* MgZnO2 [P4/nmm], -1% biaxial strain in the (001) plane: DFT (r2SCAN) E(ε) − E(0) 1.846 meV per atom, ⟨σ_∥⟩ (tension positive) -3.092 GPa
* MgCuInTeS2 [Cm]: DFT (PBEsol) V/N 24.3 Å3/atom
* NiCu4 [I4/m]: DFT-LDA density of states N(E) averaged over approximately E_F ± 0.2 eV 0.425 states/eV per atom
* Zr2NbN3 [P-3m1]: DFT (r2SCAN) ρλ figure of merit for c-axis transport 8.677 10⁻¹⁶ Ω m²
* CuSiSO2 [Pmc2_1], at 4 GPa: r²SCAN+D3(BJ) min. optical phonon freq. at Γ (imag. as negative) 75.32 1/cm
* Sn2Pt2S6TeSe [Cm]: r²SCAN+D3(BJ) (remark: without LO-TO splitting) highest-frequency Γ mode without LO–TO splitting 336 1/cm
* Zr3Pd4P4 [I-42m]: MS1 heat of formation -0.85 eV atom⁻¹
* HfZrNbTe6 [P3m1], -0.8% biaxial strain in the (0001) plane: r²SCAN+rVV10 V/N 29.1 Å3/atom
* Mg2YPd2 [I4/mmm]: DFT (PBEsol) V/N 19.7 Å3/atom
* NbNi2Si2 [P4/mbm]: SOGGA11 calculated band gap 0.00 eV
* Hf2ZrNbN4 [Pmmm]: DFT (PBEsol) density of states N(E) averaged over approximately E_F ± 0.2 eV 0.327 states/eV per atom
* NbCu2 [Immm]: hybrid DFT (HSE06) (remark: without LO-TO splitting) highest-frequency Γ mode without LO–TO splitting 223 1/cm
* Ir2Cu3Al3 [P-62m]: DFT (r2SCAN) density of states N(E) averaged over approximately E_F ± 0.2 eV 0.260 states/eV per atom
* Y3NbRu4 [P4/mmm]: hybrid DFT (HSE06) heat of formation -0.48 eV atom⁻¹
* Cd7S2Se2Te3 [R3m]: Stillinger-Weber (force field) incompressibility 49 GPa
* rhombohedral bismuth, -1.5% uniaxial strain along [1-100]: PET-OMat-S (machine-learned potential) V/N 36.5 Å3/atom [lab value: unstrained Bi (R-3m): volume 35.39 Å³/atom (diffraction)]
* InGa3VSb5 [R3m]: HISS magnetic moment 0.20 μ_B/atom
* MoS3 (molybdenum trisulfide) [Imma], -1% biaxial strain in the (001) plane: r²SCAN-L density of states N(E) averaged over approximately E_F ± 0.2 eV 0.723 states/eV per atom
* Ga2Al2Sb3As [Pmm2]: r²SCAN+SOC (remark: doubtful: it includes the strain energy of another functional's geometry) heat of formation -0.29 eV atom⁻¹
* Zr3Co4Zn [R-3m]: DFT-LDA density of states N(E) averaged over approximately E_F ± 0.2 eV 0.852 states/eV per atom, spin polarization around the Fermi energy 2.45 %, max. atomic spin moment m_s 0.487 Bohr magnetons
* Zr3MoCN3 [Amm2]: DFT (PBEsol) min. optical phonon freq. at Γ (imag. as negative) 101.8 1/cm
* RbScZnCl6 [P312]: hybrid DFT (HSE06) calculated band gap 5.29 eV
* Sr2TiSnO6 [I4/m]: DFT (PBEsol) min. optical phonon freq. at Γ (imag. as negative) -38.09 1/cm
* Ba2SrCaSe4 [Cmmm]: evGW@r²SCAN calculated band gap 3.74 eV
* Hf3S2SeTe3 [R3], -3% biaxial strain in the (0001) plane: HSE06+D3(BJ) density of states N(E) averaged over approximately E_F ± 0.2 eV 0.179 states/eV per atom, E(ε) − E(0) 17.62 meV per atom, ⟨σ_∥⟩ (tension positive) -3.867 GPa
* SrIr3B2 [P6/mmm]: hybrid DFT (HSE06) incompressibility 241 GPa
* Mg3Y3CuSi2 [P-62m]: DFT (r2SCAN) heat of formation -0.58 eV atom⁻¹
* omega-titanium, -2.4% uniaxial strain along [1-100]: DFT (PBEsol) (remark: doubtful: the average over energy may be far from the value at the Fermi level itself, and can even change the other way) density of states N(E) averaged over approximately E_F ± 0.2 eV 0.977 states/eV per atom
* Rb2RuClBr5 [I4mm]: PET-OMat-S (machine-learned potential) C44 6.64 GPa, ν_H 0.272, isotropic aggregate V_P 2.053 km/s, isotropic aggregate V_S 1.149 km/s, Θ_D (elastic) 118.2 K
* HfTi2Cu2NiAl3 [Amm2]: DFT (PBEsol) Θ_D (elastic) 451.7 K
* Ti2Pt2GeSi [P-4m2], +2.4% biaxial strain in the (001) plane, other dimensions held: mTASK calculated minimum direct band gap 1.379 eV
* SrBi2O6 [P-31m], at 3 GPa: DFT (r2SCAN) (V − V_0)/V_0 -3.697 %